First-principles data

Crystal  Space group  Functional  c33 [GPa]  c44 [GPa]  c66 [GPa]  measured
MAX-phase V₂GeC  -  DFT-PBE  282  140  87.9  -
cubic magnesium germanide  -  DFT (LDA)  120  47.5  47.5  C44 46.5 GPa
post-perovskite CaPtO₃  -  rev-vdW-DF2  312  67.9  87.0  -
gallium phosphide (GaP)  -  B3LYP  132  70.1  70.1  C44 70.33 GPa (single crystal, 300 K)
potassium sulfate (K₂SO₄)  No. 62  revPBE+D3  53.1  12.5  17.9  -
ferroelectric lithium niobate  No. 161  RPBE  190  31.1  54.7  C33 242.4 GPa (single crystal, constant electric field), C44 60 GPa (single crystal), C66 71.67 GPa (single crystal, constant electric field, Brillouin scattering)
zircon terbium vanadate  -  rev-vdW-DF2  309  45.6  16.0  C66 13.1 GPa
Mn3Sn  P63/mmc  optB86b-vdW  241  34.4  68.1  C33 165.3 GPa (hexagonal kagome, antiferromagnetic, single crystal, 300 K, resonant ultrasound spectroscopy), C44 52 GPa (hexagonal kagome, antiferromagnetic, single crystal, 300 K, resonant ultrasound spectroscopy), C66 50.8 GPa (hexagonal kagome, antiferromagnetic, single crystal, 300 K, resonant ultrasound spectroscopy)
Ta₄AlC₃ MAX phase  -  r2SCAN+rVV10  451  148  178  -
ytterbium titanate (Yb₂Ti₂O₇)  No. 227  r2SCAN0  404  114  114  -
alpha-zirconium  No. 194  r2SCANh  174  43.6  51.0  C33 164.8 GPa (single crystal, ultrasonic), C44 32 GPa (hexagonal, single crystal, 293 K), C66 36 GPa (hexagonal, single crystal)
pyrochlore Y2Ti2O7  Fd-3m  revPBE  320  86.9  86.9  C44 97.2 GPa (at room temperature, by resonant ultrasound spectroscopy, on a single crystal)
C  Fd-3m  DFT-r2SCAN  1112  587  587  C44 576 GPa (diamond, single crystal, 298 K, adiabatic)
zirconium dodecaboride (ZrB₁₂)  No. 225  r2SCAN0  443  279  279  C44 265 GPa (low-temperature measurement)
body-centered cubic vanadium  -  r2SCAN+D3  292  16.4  16.4  C44 43 GPa (single crystal, 300 K)
B2 CoAl  Pm-3m  LAK  262  149  149  -
bismuth-I  -  r2SCAN+rVV10  34.4  16.4  27.6  C33 38.2 GPa (single crystal, 298 K, adiabatic), C44 10.8 GPa (trigonal, single crystal, 293 K), C66 17.65 GPa (trigonal, single crystal)
perovskite KNiF3  Pm-3m  HSEsol  176  39.4  39.4  -
B2 YMg  -  PBE+D3  53.9  41.2  41.2  C44 39 GPa
scandium aluminate perovskite  No. 62  optB88-vdW  389  118  155  -
rock-salt YSb  Fm-3m  revPBE  136  23.3  23.3  -
hcp cobalt  -  vdW-DF3-opt2  440  104  105  C33 358.1 GPa (hcp, single crystal, 298 K), C44 75.5 GPa (single crystal, 300 K), C66 71 GPa (hexagonal, single crystal)
B1 potassium fluoride  -  DFT-HSE06  65.5  14.0  14.0  C44 12.5 GPa (cubic, single crystal, 298 K)
euclase (BeAlSiO₄(OH))  -  optB88-vdW  307  103  76.7  -
ferrous metasilicate orthopyroxene  -  RPBE  225  20.7  24.9  -
sodium chloride (NaCl)  -  HSEsol  56.8  12.9  12.9  C44 12.6 GPa (single crystal, 298 K, adiabatic), C66 12.8 GPa (single crystal)
gallium nitride (GaN)  -  vdW-DF2  321  84.8  102  C33 379 GPa (wurtzite), C44 105 GPa (wurtzite), C66 123 GPa (give or take 10)
β-silver iodide  -  r2SCAN0  39.3  4.4  4.7  C33 35.4 GPa (β, single crystal, 298 K, constant electric field), C44 3.73 GPa (295 K), C66 3.99 GPa (wurtzite, 298 K)
monoclinic copper germanium sulfide  -  r2SCAN+D3  149  30.9  42.9  -
corundum-type V2O3  R-3c  vdW-DF2  308  109  80.3  C33 332 GPa (trigonal, single crystal, 293 K, ultrasonic), C44 80 GPa (trigonal, single crystal, 293 K, ultrasonic)
hcp magnesium  -  HSEsol  73.7  22.8  17.9  C33 61.7 GPa (hexagonal, single crystal, 293 K, ultrasonic), C44 16.4 GPa (single crystal, 298 K), C66 17 GPa (single crystal)
rock-salt ytterbium monosulfide  No. 225  DFT-PBEsol  196  41.2  41.2  -